formula, symmetry, system, expt., functional, V/N [Å3/atom]
Ca2ZnN2, I4/mmm, +0.8% biaxial strain in the (001) plane, unstrained Ca2ZnN2 (I4/mmm): volume = 16.26 Å³/atom (diffraction), PET-MAD-S 1.6 (machine-learned potential), 16.2